Be2Zn5S4Se3 [R3m, no. 160] was studied in PET-OMAD-S (machine-learned potential), where its formation energy from the elements equals -0.78 eV atom⁻¹.

In experiments on unstrained PdSe2 (Pbca), the volume is 21.20 Å³/atom (diffraction). pyrite palladium diselenide (+1.5% equibiaxial strain in (001)) was studied in PET-OMAD-S (machine-learned potential), where its volume per atom equals 19.6 Å^3/atom.

When YVO4 (I41/amd) is measured, the band gap is 3.5 eV (host of activated phosphor). zircon-type yttrium vanadate was studied in DSH, where its computed band-gap energy equals 5.86 eV.

Pt2Ge2TeS [P21, no. 4] was studied in PBE0-1/3+SOC, where its computed band-gap energy equals 1.67 eV.

K2PtS2 [Cmc21, no. 36] was studied in HSE06, where its computed band-gap energy equals 2.43 eV.

Experiment gives SrAg4Sb2 (R-3m) a volume of 23.19 Å³/atom (295 K, diffraction). Within rev-vdW-DF2, SrAg4Sb2 [R-3m, no. 166] is found to have a volume per atom of 23.1 Å^3/atom.

NbW3 [P4/mmm, no. 123] was studied in HSE06, where its volume per atom equals 16.2 Å^3/atom.

RaSnCl3F3 [P1] was studied in r2SCAN, where its crystallographic density Dx equals 4.299 g/cm3, its mean distance to the closest neighbouring atom equals 2.237 Å, its unit cell dimension a equals 5.902 Å, its unit cell dimension b equals 6.002 Å, its c-axis length equals 6.108 Å and its average F nearest-neighbor distance equals 1.991 Å.

Al2S2Se [Imm2, no. 44] (with the lattice vectors of Ga2S2Se) was studied in HISS, where its computed minimum direct band gap equals 2.494 eV.

Within PBEsol, NbTi5C3N3 [P4mm] (remark: without LO-TO splitting) is found to have a highest-frequency Γ mode without LO–TO splitting of 660 cm^-1.

W2Ru3Ir3 [P-6m2] was studied in PBEsol, where its computed band-gap energy equals 0.00 eV.

Within PBEsol+DMFT, W2Mo2Te3S3Se2 [Pm, no. 6] is found to have a computed band-gap energy of 0.71 eV.

Cs2B2ZrO6 [R-3m, no. 166] was studied in MACE-MPA-0 (machine-learned potential), where its shear modulus (VRH average) equals 23.15 GPa, its isotropic Young's modulus in the Voigt–Reuss–Hill (VRH) scheme equals 57.03 GPa, its elastic stiffness c11 equals 155.3 GPa, its elastic stiffness c12 equals 39.87 GPa, its elastic stiffness c13 equals 13.95 GPa and its elastic stiffness c33 equals 19.48 GPa.

Within PBEsol+DMFT, La2PdZnAs2O2 [P-4m2, no. 115] is found to have a largest screened d-shell local moment in the paramagnetic phase of 0.061 μB, a maximum short-time (τ = 0) d-shell moment of 0.768 μB and a quasiparticle mass renormalization of 1.023.

YSn2N3 [P-3m1, no. 164] was studied in vdW-DF2 (remark: without LO-TO splitting), where its highest-frequency Γ mode without LO–TO splitting equals 467 cm^-1.

hexagonal zinc(II) selenide ([11-20]–[1-100] shear strain: +3.6%) was studied in SevenNet-0 (machine-learned potential), where its ΔE vs. the undeformed cell equals 2.035 meV atom⁻¹ and its τ_shear equals 0.764 GPa.

Hf2ZrN [Immm, no. 71] was studied in HSE06, where its volume per atom equals 17.7 Å^3/atom.

Within MACE-MPA-0 (machine-learned potential), Hf2CrMn2Fe [C2/m, no. 12] is found to have a formation energy from the elements of -0.28 eV atom⁻¹.

Within HSE06, AgCuHfSe3 [Cmcm, no. 63] is found to have a computed band-gap energy of 0.98 eV.

Within PBEsol+DMFT, Nb4B2SnSe [P-6m2] is found to have a largest screened d-shell local moment in the paramagnetic phase of 0.070 μB, a maximum short-time (τ = 0) d-shell moment of 1.708 μB and a quasiparticle mass renormalization of 1.077.

As measured, Ca2CoO3 (Cm) has a volume of 19.71 Å³/atom (diffraction). Within r2SCAN, Ca2CoO3 [Immm, no. 71] is found to have a volume per atom of 12.2 Å^3/atom.

Within PET-MAD-S 1.6 (machine-learned potential), Hg2Mg3S2Te3 [Imm2, no. 44] (remark: without LO-TO splitting) is found to have a highest-frequency Γ mode without LO–TO splitting of 324 cm^-1.

Na2CaGeCl6 [R3] (-1.5% biaxial strain in the (0001) plane) was studied in r2SCAN, where its volume per atom equals 25.4 Å^3/atom.

Within HSE06, CdHg2Mn2O5 [R3m, no. 160] (with the lattice vectors of CdHg2Zn2O5) is found to have a net magnetization of 0.98 μB/atom.

Within r2SCAN, SrPbSO6 [P312] is found to have a computed minimum direct band gap of 2.085 eV.

Measurements on unstrained GeTe (rhombohedral, R3m) find a highest zone-centre phonon of 122 cm⁻¹ (A1 mode, Raman). α-GeTe [R3m] (-1% uniaxial strain along [1-100]) was studied in HSE06 (remark: without LO-TO splitting), where its highest-frequency Γ mode without LO–TO splitting equals 159 cm^-1.

Within PBEsol, Ta6CN5 [P-6m2, no. 187] is found to have an elastic stiffness c33 of 852.9 GPa, an elastic stiffness c44 of 228.5 GPa, a Hill-averaged Poisson ratio of 0.217, a polycrystalline P-wave velocity of 6.715 km/s, a shear sound speed (polycrystalline) of 4.037 km/s and a θD from elastic constants of 602.8 K.

Within r2SCAN, W3Ge5As [C2] (on the lattice of Ta3Ge5As) is found to have a mean distance to the closest neighbouring atom of 2.651 Å and a mean W-site bond distance (CN = 10) of 2.796 Å.

AgTi4 [I4/mmm, no. 139] (with the lattice vectors of AgAl4) was studied in WC, where its average DOS within approximately ±0.2 eV of the Fermi level equals 1.227 states/eV per atom.

Within HSE06, Ti3GeO8 [C2/m, no. 12] is found to have a computed minimum direct band gap of 3.015 eV.

ZnCP2 [R-3m] was studied in r2SCAN, where its average DOS within approximately ±0.2 eV of the Fermi level equals 0.357 states/eV per atom and its Fermi velocity averaged over the Fermi surface equals 7.019 10⁵ m/s.

Ba4SrAu2S7O [Cm, no. 8] was studied in PBEsol, where its bulk elastic modulus equals 43 GPa.